Calculated properties

[rMS-RPBEl] Sc3GeTe2 in P-3m1: E_form = -1.09 eV atom⁻¹
[r2SCAN+D4] Cu3O in P-31m, at 3 GPa: mean density of states in a window of roughly ±0.2 eV centred on E_F = 0.203 states/eV per atom
[HSE12s] Al3Hf6CN2 in C2/m: mean density of states in a window of roughly ±0.4 eV centred on E_F = 0.254 states/eV per atom
[SevenNet-l3i5 (machine-learned potential)] TaHf3P4 in P3m1 (remark: without LO-TO splitting): highest phonon wavenumber at q = 0 (without LO–TO splitting) = 367 cm^-1
[DFT (PBEsol)] LaAg2Zn in R-3m, on the lattice of SrAg2Zn: mean density of states in a window of roughly ±0.2 eV centred on E_F = 0.860 states/eV per atom, Fermi velocity averaged over the Fermi surface = 4.161 10⁵ m/s, ħω_p (directional average) = 4.831 eV, ω_p (basal plane) = 5.460 eV, intraband plasma frequency ω_p (E ∥ c) = 3.222 eV, bulk resistivity × MFP, directional mean = 11.84 10⁻¹⁶ Ω m²
[DFT (PBEsol)] AlLuMgO4 in Imma: average electron effective mass = 0.36 m₀
[DFT-LDA] Ti2Co in I4/mcm: mean density of states in a window of roughly ±0.2 eV centred on E_F = 1.319 states/eV per atom
[DFT (PBEsol)] TaZr3C in Pm-3m, on the lattice of Ti3TaC (remark: without LO-TO splitting): highest phonon wavenumber at q = 0 (without LO–TO splitting) = 734 cm^-1
[optPBE-vdW] Co4Ir3Ni in C222: mean density of states in a window of roughly ±0.2 eV centred on E_F = 1.444 states/eV per atom, spin polarization ratio near the Fermi energy = -11.08 %, maximum spin magnetic moment on a single atom = 1.373 Bohr magnetons
[DFT-LDA] MoNb5C3N3 in P3m1: cell volume per atom = 10.4 Å^3/atom
[MACE-MPA-0 (machine-learned potential)] Sb2Ti4O11 in C2/m: cell volume per atom = 12.6 Å^3/atom
[DFT (PBEsol)] CaCs2BrClI2 in Immm (remark: doubtful): hole eff. mass (directional harmonic avg.) = 1.271 m₀
[OFR2] β-TeO3, +2% uniaxial strain along [0001]: strain energy = 2.790 meV per atom, σ_uniaxial (tensile > 0) = 3.876 GPa
[SG4] Al4La4SeS in C2/m: E_form = -1.10 eV atom⁻¹
[DFT (PBEsol)] CaScLiS3 in C2/m: static dielectric constant ε_0 = 17.7
[rev-vdW-DF2] PtNb5 in Cmmm: mean density of states in a window of roughly ±0.2 eV centred on E_F = 0.782 states/eV per atom
[DFT (PBEsol)] InAgPdCo in Pmmm, +1.5% shear strain between [001] and [010] (remark: doubtful: it relaxed to a cell whose proportions differ from the given one's by over 8%): magnetization M = 0.26 μB per atom
[MS-B86bl] Zr4GeSi in I422: mean density of states in a window of roughly ±0.2 eV centred on E_F = 0.484 states/eV per atom
[DFT (PBEsol)] ZnSiO3 in R3c: cell volume per atom = 8.4 Å^3/atom; vs expt.: ZnSiO3 (C2/c): volume 11.05 Å³/atom (diffraction)
[TASK] GaCuPdCa in R3m: mean density of states in a window of roughly ±0.2 eV centred on E_F = 0.400 states/eV per atom, Fermi velocity averaged over the Fermi surface = 8.297 10⁵ m/s
[r2SCAN meta-GGA] In7As2Sb5 in R3m: cell volume per atom = 33.3 Å^3/atom
[DFT (PBEsol)] Ge2Sn4Se5Te in P3m1, -0.5% biaxial strain in the (11-20) plane: minimum optical phonon frequency ω_min at the Γ point (imaginary modes negative) = 28.51 cm^-1
[HSE06 hybrid DFT] SnMgS2 in P3m1: calculated minimum vertical band gap = 2.189 eV
[MS1] LaLi3Sb2 in P-3m1: cell volume per atom = 22.8 Å^3/atom